As measured, unstrained HfO2 (monoclinic, P21/c) has a smallest direct gap of 5.61 eV (powder, 300 K, diffuse reflectance). When monoclinic HfO2 [P21/c] (+2% uniaxial strain along [001]) is calculated with HSE12, the calculated smallest direct gap is 6.269 eV. When Zn2Pt2LaSr [P-3m1] is calculated with HSE06 (remark: without LO-TO splitting), the highest-frequency Γ mode without LO–TO splitting is 185 cm^-1. When SiGeBi2Se6 [P31m] is calculated with LDA, the calculated band gap is 0.3 eV. When Hf2PbCaO6 [Imm2] is calculated with r2SCAN+rVV10, the atomic volume is 13 Å³ per atom. We ran PBEsol on Ni3Hf5 [P4/mmm] and found that its crystallographic density Dx is 13.07 g cm⁻³, its mean nearest-neighbor separation is 2.728 Å, its unit-cell edge length a is 3.143 Å, its unit-cell edge length c is 13.74 Å and its mean first-shell distance at the Hf site is 2.981 Å. In experiments on unstrained FeC2N2S2 (C2/m), the ordered moment is 4.95 μB (for Fe, 10 K, neutron powder diffraction). When FeC2N2S2 [C2/m] (-1.5% uniaxial strain along [100]) is calculated with HSE06 (remark: not the ground state), the maximum local spin moment is 3.460 Bohr magnetons. When RuLaBa2O6 [R-3] is calculated with PBEsol+SOC (remark: not the ground state), the net magnetization is 0.3 μB per atom. We ran r2SCAN on CdCuAgSiS4 [I-4] (remark: without LO-TO splitting) and found that its highest-frequency Γ mode without LO–TO splitting is 497 cm^-1.